tetragonal Ti3VCN3 (space group P4mm) by SevenNet-l3i5 (machine-learned potential) => V/N 9.6 Å^3/atom
β-beryllia by SevenNet-l3i5 (machine-learned potential) => V/N 7.3 Å^3/atom [experimental value: volume = 6.97 Å³/atom (diffraction)]